Rb₂PdSe₂ in Immm by r²SCAN+rVV10 → formation energy per atom -1.0 eV per atom
dysprosium nickel borocarbide (DyNi₂B₂C) in I4/mmm, (112) surface plane by RPBE → ΔE_H (RPBE) -0.559 eV, CO adsorption energy (RPBE) -1.50 eV, E_ads(H) − E_ads(CO) (RPBE) 0.94 eV
MgZnSn₂As₄ in I4̄ by an optimally tuned hybrid with spin-orbit coupling → calculated VBM–CBM gap 0.9 eV
brucite magnesium dihydroxide in P3̄m1 by a hybrid's calculation of manganese's light (HSE06 ΔSCF on r²SCAN+U's structure, scaled to measurement) → emission energy E_em of Mn²⁺ 1.526 eV
Y2W2O7 in R3m by DFT-r2SCAN → volume 12 Å3/atom
Ca₂ZnS₃ in Cc, (010) surface plane by band alignment (HSE06, as a correction to r²SCAN+rVV10) → barrier height min(Φ_e, Φ_h) from GaAs at the HSE06 level 0.76 eV, HSE06 valence band offset (hole barrier) from GaAs at the most stable surface 0.76 eV, ΔE_c relative to GaAs (HSE06, most stable surface) 1.35 eV
wurtzite lithium chloride by DFT-r2SCAN → r2SCAN high-frequency relative permittivity 2.41; vs measured: LiCl (Fm-3m): electronic permittivity 2.7 (table mostly at 300 K)
Fe₅Ni in Cmmm, (131) surface plane by DFT-r2SCAN → surface energy 2.4 J m-2
TlAgS in Pnma by DFT-r2SCAN → volume 24 Å3/atom
LuTa₃O₉ in P2₁/m, (102̄) surface plane by r²SCAN+rVV10 → surface energy 1.2 J m-2
W₂Ni₃Si in P6₃/mmc, (112̄2) surface plane by DFT-r2SCAN → r2SCAN molecular adsorption energy of H₂S -1.26 eV
BaCe2O4 in Pnma by DFT-r2SCAN (remark: the magnetic order is undecided) → total magnetic moment per atom 0.3 Bohr magnetons per atom
CuC6O2NH4 in Fdd2 by DFT-HSE06 → calculated E_g^dir 2.20 eV
LaGd₁₅Bi₁₆O₄₈ in R3 by DFT-r2SCAN → formation energy per atom -2.5 eV per atom
pyrochlore La2Hf2O7 in Fd-3m by DFT-r2SCAN → total magnetic moment per atom 0.0 Bohr magnetons per atom
Zr₂TiO₆ in P4₂/mnm by the Bethe-Salpeter equation (on r²SCAN's bands) → BSE binding energy of the lowest singlet exciton 0.601 eV, energy separation from S_1 to the first bright excitonic state 334 meV, singlet–triplet energy gap ΔE_ST 120.5 meV
La₃Mo₁₄O₃₀ in P1̄ by DFT-r2SCAN → volume 11 Å3/atom
chalcopyrite cadmium silicon arsenide, (110) surface plane by HSE06, as a correction to r²SCAN+rVV10 → HSE06 ionisation potential (IP) 5.31 eV, electron affinity χ calculated with HSE06 3.79 eV; vs measured: CdSiAs2 (chalcopyrite, I-42d): electron affinity 3.85 eV
La₇InAl₇ZrO₂₄ in Cm by r²SCANh → calculated VBM–CBM gap 2.0 eV
Ruddlesden–Popper Sr₄Ti₃O₁₀, Bi(Ti) defect by r²SCAN, against HSE06's band edges → donor ionization energy ΔE_D from the conduction band edge 0.76 eV, acceptor level above the VBM 2.66 eV, min(E_T − E_V, E_C − E_T) for the deepest defect level 0.76 eV
Ca₅Sb₂Te₂ in Cmce by r²SCAN+rVV10 → calculated VBM–CBM gap 1.0 eV
Cu₂IrO₅ in C2/c, V(O)× defect by DFT-r2SCAN → change in net magnetic moment per vacancy 0.22 μ_B
Mn4FeCo3 in Immm by DFT-r2SCAN → formation energy per atom -0.2 eV per atom
Ag2CdSiTe3Se in Cm, neutral Ag vacancy, Ag-rich by r²SCAN+rVV10 → formation energy 0.2 eV